* Mg2CdTe3 [I4/mmm]: SevenNet-0 (machine-learned potential) mean atomic volume 27 Å³ per atom
* ordered Sr₀.₂Ba₀.₈O [C2/m]: DFT (PBEsol) (remark: doubtful) electron effective mass 0.50 mₑ
* AuCu₂GaTe₄ [Fmm2]: r2SCAN-L computed E_gap 0.0 eV
* Rh₂Ni₃ [Immm], ε_biax = +1.5% in the (001) plane: DFT (PBEsol) lattice parameter a 2.640 angstrom, b-axis lattice constant 3.563 angstrom, length of lattice vector c 12.66 angstrom, mass density 10.65 g/cm3, average nearest-neighbor distance ⟨d_NN⟩ 2.507 angstrom, shortest center-to-vertex distance in the Ni coordination polyhedron 2.498 angstrom
* C₆H₁₄O₅ [C2], external pressure of 4.5 GPa: r2SCAN+D3(BJ) lattice parameter a 10.32 angstrom, b-axis lattice constant 7.014 angstrom, length of lattice vector c 4.698 angstrom, mass density 1.710 g/cm3, average nearest-neighbor distance ⟨d_NN⟩ 1.049 angstrom, shortest center-to-vertex distance in the H coordination polyhedron 0.992 angstrom; vs experiment: C6H14O5 (C2): a = 10.675, b = 7.35, c = 5.197 Å (on the paper's own axes)
* K2TaBr6 [Fm-3m]: DFT (PBEsol) electronic DOS in a window of about ±0.2 eV centered on the Fermi energy 0.871 states/eV per atom
* GaNF [C2/m]: r2SCAN+rVV10 mean atomic volume 18 Å³ per atom
* In₃GaN₃Sb [P3m1], ε = +1.5% along [0001], all other strain components zero: rev-vdW-DF2 electronic DOS in a window of about ±0.2 eV centered on the Fermi energy 0.221 states/eV per atom, strain energy 0.536 meV per atom, stress along the uniaxial loading direction (positive for tension) 0.778 GPa